HSE06+D3 run on C7H4BrNO [P21] (remark: doubtful) finished: CBM effective mass = 5.21 m_e
r2SCAN meta-GGA run on Ce2Co2SnGeH2 [P4mm] finished: mean atomic volume = 15.6 A^3/atom
r2SCAN meta-GGA run on iron monoaluminide (FeAl) [Pm-3m] finished: N(E) within ~0.2 eV of EF = 1.058 states/eV per atom, mean carrier speed at the Fermi energy = 3.110 10⁵ m/s, spin polarization ratio near the Fermi energy = -82.26 %, maximum local spin moment = 0.876 μB [experimental value: ordered moment 0 μB (for Fe)]
HSE06 hybrid DFT run on Ta2Pd2AlIn [P-4m2] finished: bulk modulus = 163 GPa
r2SCAN meta-GGA run on Li10Zn4O9 [P42/nmc], (001) in-plane biaxial strain of +1.5%, no out-of-plane cell relaxation finished: calculated minimum direct band gap = 2.866 eV
DFT (PBEsol) run on ScNbF8 [Amm2] finished: mean atomic volume = 11.9 A^3/atom
r2SCAN+rVV10 run on Be2BO3H [R-3c], biaxial ε∥ = +3%, (0001) plane finished: calculated minimum direct band gap = 6.412 eV
DFT-LDA run on NaPbCoH6 [Cm] (remark: doubtful) finished: CBM effective mass = 0.72 m_e
PET-OMat-S (machine-learned potential) run on KBiHf2O6 [Amm2] (remark: without LO-TO splitting) finished: highest optical phonon frequency at Γ = 750 cm^-1
r2SCAN meta-GGA run on Sc4SnSiS2 [I-4m2] finished: mean atomic volume = 20.5 A^3/atom
r2SCAN+D3(BJ) run on C12H14Cl2N2O8 [P-1] (remark: doubtful) finished: CBM effective mass = 2.22 m_e
r2SCAN meta-GGA run on MoNi2Cu [I4/mmm] finished: mean atomic volume = 11.9 A^3/atom